hcp Cd (P6_3/mmc, hexagonal), at 3 GPa by GGA-PBEsol -> mean atomic volume 20.1 Å3/atom [measured: Cd (P63/mmc) at ambient pressure: volume 21.59 Å³/atom (diffraction)]
AuSiP2 (P-4m2, tetragonal) by HSE (remark: doubtful: it includes the strain energy of another functional's geometry) -> formation energy -0.07 eV atom⁻¹
MgSb2 (I4122) by r²SCAN -> highest Γ-point phonon frequency of the simulation cell 243.4 cm-1
Ba2CaSbBr2Cl (P4/mmm, tetragonal) by PET-OMAD-S (machine-learned potential) -> mean atomic volume 38.8 Å3/atom
KLi2As (R3m, rhombohedral) by GGA-PBEsol -> crystal density 2.124 g/cc, nearest-neighbor distance averaged over all atoms 2.693 Å, cell parameter a 4.448 Å, unit-cell edge length c 17.51 Å, average distance from the As site to its 6 nearest neighbors 2.594 Å
CdGaSbTe (R3m), +2.25% biaxial strain in the (0001) plane by B3PW91 -> mean atomic volume 33.2 Å3/atom
Sn3As2SeS5 (P1, triclinic) by PET-OMAD-S (machine-learned potential) -> mean atomic volume 24.9 Å3/atom
Nb2PdSi2 (Immm, orthorhombic), -1.5% uniaxial strain along [100] by r²SCAN -> longest Nb–neighbour distance in the first coordination sphere 3.314 Å, average lateral strain 0.507 %
Cs2AlVTe4 (C2) by HSE -> formation energy -0.98 eV atom⁻¹
Li3POSe3 (Cm, monoclinic) by MACE-MPA-0 (machine-learned potential) -> mean atomic volume 19.9 Å3/atom
Hf2VSe4Te2 (P3m1, trigonal), on the lattice of Hf2SnSe4Te2 by rVV10 -> total magnetic moment per atom 0.14 Bohr magnetons per atom
SrCa2AgN (P4/mmm, tetragonal) by HSE (remark: doubtful: it includes the strain energy of another functional's geometry) -> formation energy -0.44 eV atom⁻¹
SrAl2C2 (P-3m1), +0.8% biaxial strain in the (0001) plane by rSCAN -> calculated direct band gap 1.718 eV
Nb4B2SnGe (P-6m2, hexagonal) by r2SCAN-L -> mean atomic volume 15.8 Å3/atom
BeAgVO4 (I-4) by r²SCAN -> formation energy -2.20 eV atom⁻¹
Zn3In (R-3m, rhombohedral) by GGA-PBEsol -> ρλ figure of merit for basal-plane transport 6.688 10⁻¹⁶ Ω m², (ρλ)_c 9.417 10⁻¹⁶ Ω m²